Computed values

Hf2CoNi3Si4 [C222], -2.25% biaxial strain in the (100) plane by SevenNet-l3i5 (machine-learned potential) -> energy relative to the unstrained cell 11.87 meV/atom, mean in-plane stress, positive in tension -6.166 GPa
CoPt2Si6 [I4/mmm], +2.25% shear strain between [100] and [001] by GGA-PBEsol -> density of states within about 0.2 eV of the Fermi level 0.170 states/eV per atom, energy relative to the unstrained cell 1.305 meV/atom, shear stress 1.264 GPa
InSe, 2D form, +0.5% biaxial strain in its plane by CHGNet 0.3.0 (machine-learned potential) (remark: without LO-TO splitting) -> top optical phonon 165 cm-1
Sn3SSe2 [P-3m1], on the lattice of Pb3SSe2 by GGA-PBE (remark: doubtful) -> elastic constant C44 33.05 GPa, Poisson's ratio (Hill average) 0.201, longitudinal speed of sound in a polycrystal 3.709 km/s, transverse speed of sound in a polycrystal 2.268 km/s, elastic Debye temperature 241.8 K
Ba2ZrTiO6 [P4/mmm], +1% uniaxial strain along [001] by r²SCAN -> volume 14 Å³/atom
BaAlBO3F2 [P-62c] by r²SCAN -> volume 12 Å³/atom; vs measured: BaAlBO3F2 (P63/m): volume 12.12 Å³/atom (diffraction)
W2MoVS8 [Pmm2] by PBE+D3(BJ) -> density of states within about 0.4 eV of the Fermi level 0.235 states/eV per atom
TaAl [R-3m] by GGA-PBE -> density 9.956 g/cm³, mean distance to the nearest neighbour 2.889 Å, lattice constant a 2.922 Å, lattice constant c 14.07 Å, mean distance from the Ta site to its 12 nearest neighbours 2.905 Å
Cd2SnGeO6 [R3], +2.4% biaxial strain in the (0001) plane, other dimensions held by GGA-PBE (remark: doubtful) -> hole mass (harmonic mean over directions) 3.087 m_e, energy relative to the unstrained cell 15.47 meV/atom
Ti3In2Ga3 [P-6m2], on the lattice of Sc3In2Ga3 by GGA-PBE -> density of states within about 0.2 eV of the Fermi level 0.910 states/eV per atom
LiMgSn [P63/mmc] by PET-OMAD-S (machine-learned potential) -> volume 22 Å³/atom
orthorhombic SiSe2, -1.5% biaxial strain in the (100) plane by LDA (remark: doubtful: it relaxed to a cell whose proportions differ from the given one's by over 8%; without LO-TO splitting) -> top optical phonon 511 cm-1; vs measured: unstrained SiSe2 (bulk chain structure of edge-sharing tetrahedra, Ibam): highest zone-centre phonon 515 cm⁻¹ (Raman)